Calculated properties

PET-MAD-S 1.6 (machine-learned potential) run on VGaC₂ (R3m, #160) finished: Hill-averaged shear modulus GH = 65.63 GPa, Young's modulus (Voigt–Reuss–Hill average) = 174.2 GPa, C11 = 283.8 GPa, C12 = 128.3 GPa, C13 = 100.7 GPa, C33 = 283.3 GPa
MACE-MPA-0 (machine-learned potential) run on Au3Ag2Cu2Sn2 (P3m1) (remark: without LO-TO splitting) finished: top zone-centre optical mode = 143 cm^-1
SevenNet-0 (machine-learned potential) run on fluorite-type PtAl2 (Fm-3m) finished: Hill-averaged shear modulus GH = 27.79 GPa, Young's modulus (Voigt–Reuss–Hill average) = 77.63 GPa, C11 = 150.3 GPa, C12 = 112.3 GPa, C44 = 35.87 GPa, VRH Poisson's ratio = 0.397
GGA-PBE run on CdMgS₂ (P3m1, #156), under uniaxial strain of +1% in the [11̄00] direction finished: strain energy = 0.351 meV atom⁻¹, uniaxial stress (tension positive) = 0.519 GPa
PW91 run on SnSi2C3 (P3m1) finished: formation enthalpy = 0.27 eV/atom
rSCAN run on AlKGeO₄ (P31c, #159), in the KAlSiO₄ lattice (remark: doubtful) finished: directional harmonic mean hole mass ⟨1/mh*⟩⁻¹ = 2.224 m_0
GGA-PBE run on OsK₂Cl₅Br (I4mm, #107), (001)-plane biaxial strain: +3% finished: strain component in the direction normal to (001) = -3.355 %
PET-OMAD-S+D3(BJ) (machine-learned potential) run on Re₃S₄Cl (P1̄, #2), (001)-plane biaxial strain: +3% finished: mean atomic volume = 19.3 Å^3/atom
GGA-PBEsol run on YIn₃Sc₄N₈ (Pm, #6), (001)-plane biaxial strain: +0.8% finished: mean atomic volume = 12.3 Å^3/atom
r²SCAN run on γ-HMnO₂ finished: lattice parameter a = 5.276 Å, b-axis lattice constant = 5.253 Å, lattice constant c = 5.317 Å, density = 4.346 g cm⁻³, average nearest-neighbour interatomic distance = 1.372 Å, conventional-cell β = 114.2 degrees [experimental value: a = 5.3, b = 5.278, c = 5.307 Å (on the paper's own axes), density 4.3 g/cm³ (monoclinic, 298 K)]
GGA-PBE run on RuBiO₃ (R3c, #161) finished: mean atomic volume = 12.4 Å^3/atom
GGA-PBEsol run on B₄NPSb₂ (R3m, #160) finished: formation enthalpy = 0.43 eV/atom
PET-OMat-S (machine-learned potential) run on AlInFe₄B₄ (Cmmm, #65) (remark: not the ground state) finished: lowest optical-branch frequency at the BZ center (negative for an imaginary mode) = 109.6 cm^-1
GGA-PBEsol run on LiPdGa2 (Fm-3m), +2.4% biaxial strain in the (001) plane, other dimensions held finished: average nearest-neighbour interatomic distance = 2.681 Å, shortest Pd–X distance (X in the first shell) = 2.681 Å, longest Pd–neighbour distance in the first coordination sphere = 2.681 Å
optB88-vdW run on AlNb₃C₂ (P6₃/mmc, #194) finished: near-Fermi-level density of states (DOS, window half-width ≈ 0.4 eV) = 0.295 states/eV per atom
GGA-PBEsol run on Re₂O₄Cl₅ (P1, #1), (001)-plane biaxial strain: -0.75% (remark: doubtful) finished: electron effective mass = 3.86 m_0
r²SCAN run on HfGe2Si3N8 (Pm), +0.8% biaxial strain in the (100) plane finished: electron effective mass = 0.41 m_0
PET-OMAD-S (machine-learned potential) run on zirconium(IV) selenide, 2D form finished: lowest optical-branch frequency at the BZ center (negative for an imaginary mode) = 110.9 cm^-1
GGA-PBEsol run on zinc thioindate (I4̄, #82) finished: formation enthalpy = -0.66 eV/atom
r²SCAN run on Ag₂I₃ (R3̄c, #167) (remark: doubtful: it includes the strain energy of another functional's geometry) finished: formation enthalpy = -0.33 eV/atom
TPSS run on A15 OsCr₃ finished: near-Fermi-level density of states (DOS, window half-width ≈ 0.2 eV) = 1.343 states/eV per atom
GGA-PBE run on fcc metallic silver, +3.6% uniaxial deformation along [110], cell otherwise fixed (remark: doubtful) finished: strain energy = 8.847 meV atom⁻¹
GGA-PBEsol run on alpha-germanium(II) telluride (R3m, #160) finished: mean atomic volume = 26.1 Å^3/atom [experimental value: GeTe (Fm-3m): volume 26.81 Å³/atom (diffraction)]
MACE-MPA-0 (machine-learned potential) run on BaNaZn2Ge2 (P-6m2) (remark: doubtful: it relaxed to a cell whose proportions differ from the given one's by over 8%) finished: Hill-averaged shear modulus GH = 21.50 GPa, Young's modulus (Voigt–Reuss–Hill average) = 53.76 GPa, C11 = 71.58 GPa, C12 = 17.95 GPa, C13 = 25.75 GPa, C33 = 45.05 GPa